First-principles data

According to r2SCAN+rVV10, monoclinic digallium pentatelluride (Ga₂Te₅) (space group C2/m) has a volume of 32.0 Å³ per atom. At the DFT (r2SCAN) level, CaCu2As2 (space group I4/mmm) shows a volume of 17.8 Å³ per atom. At the r2SCAN+rVV10 level, orthorhombic K₂Ni₃Se₄ (space group Fddd) shows a volume of 22.5 Å³ per atom. According to DFT (r2SCAN), CsPbLaF6 (space group P3) has a volume of 17.1 Å³ per atom. As measured, Na2MnCl4 (Pbam) has a volume of 22.66 Å³/atom (diffraction). At the DFT (r2SCAN) level, orthorhombic Na₂MnCl₄ (space group Pbam) shows a volume of 22.5 Å³ per atom. At the r2SCAN+rVV10 level, orthorhombic Sc₂Te (space group Pnma) shows a volume of 23.4 Å³ per atom. According to DFT (r2SCAN), hexagonal BaCuGe (space group P6̄m2) has a volume of 26.0 Å³ per atom. According to r2SCAN+rVV10, Li4Mg3Bi (space group Im-3m) has a volume of 20.1 Å³ per atom. At the DFT-PBEsol level, orthorhombic CdBeS₂ (space group Pna2₁) shows a volume of 18.6 Å³ per atom. According to DFT (r2SCAN), hexagonal PrPd₂Ga₃ (space group P6/mmm) has a volume of 18.0 Å³ per atom. At the r2SCAN+rVV10 level, monoclinic Na₂MgZr(PO₄)₂(SO₄) (space group Cc) shows a volume of 13.0 Å³ per atom. At the HSE06+D3 level, tetragonal CdIn₂SiAs₄ (space group I4̄2m) shows a volume of 25.1 Å³ per atom. At the DFT (r2SCAN) level, tetragonal HfFeAl₅ (space group P4/mmm) shows a volume of 16.0 Å³ per atom. According to hybrid DFT (HSE06), monoclinic ordered Ga₀.₇₅Al₀.₂₅N (space group Pm) has a volume of 11.1 Å³ per atom. According to DFT (r2SCAN), monoclinic RbGeH (space group P2₁/m) has a volume of 25.5 Å³ per atom. According to DFT (r2SCAN), cubic TiW₃N₄ (space group Pm3̄m) has a volume of 10.0 Å³ per atom. According to DFT (r2SCAN), rhombohedral Ge₅Te₆ (space group R3̄m) has a volume of 27.8 Å³ per atom. According to r2SCAN+U, BaSr2Y2Cu2PtO10 (space group Cm) has a volume of 13.8 Å³ per atom. At the DFT (r2SCAN) level, Tm4CuAg3Hg2 (space group Amm2) shows a volume of 21.7 Å³ per atom. According to r2SCANh, Cs2Ti5O11 (space group C2/m) has a volume of 15.6 Å³ per atom. At the DFT (r2SCAN) level, monoclinic Y₆Ir₂O (space group C2/m) shows a volume of 23.7 Å³ per atom. According to DFT (r2SCAN), orthorhombic TlCuHfSe₃ (space group Cmcm) has a volume of 23.8 Å³ per atom. In experiments on NaIn (Fd-3m), the volume is 24.63 Å³/atom (diffraction). According to DFT (r2SCAN), NaIn (space group Fd-3m) has a volume of 24.5 Å³ per atom. At the DFT (r2SCAN) level, TaNb4C5 (space group I4/m) shows a volume of 11.2 Å³ per atom. At the DFT (r2SCAN) level, tetragonal Ag₂MgGeSe₄ (space group I4̄) shows a volume of 25.8 Å³ per atom. According to r2SCAN+rVV10, orthorhombic Hf₂ZrN₄ (space group Pnma) has a volume of 12.1 Å³ per atom. According to r2SCAN+rVV10, tetragonal Ta₃Be₂ (space group P4/mbm) has a volume of 14.0 Å³ per atom. According to r2SCAN+rVV10, monoclinic RhAuBi₄ (space group C2/m) has a volume of 25.9 Å³ per atom. When Sb2Te3 (R-3m) is measured, the volume is 31.97 Å³/atom (302 K, diffraction). According to HSE06+D3, rhombohedral diantimony tritelluride (Sb₂Te₃) (space group R3̄m) has a volume of 30.4 Å³ per atom. According to r2SCAN+rVV10, orthorhombic N₂S₃O (space group P2₁2₁2₁) has a volume of 18.8 Å³ per atom. According to DFT (r2SCAN), Sc5Se6 (space group C2/m) has a volume of 21.9 Å³ per atom. At the r2SCAN+rVV10 level, CsHf2Te6 (space group Immm) shows a volume of 33.2 Å³ per atom.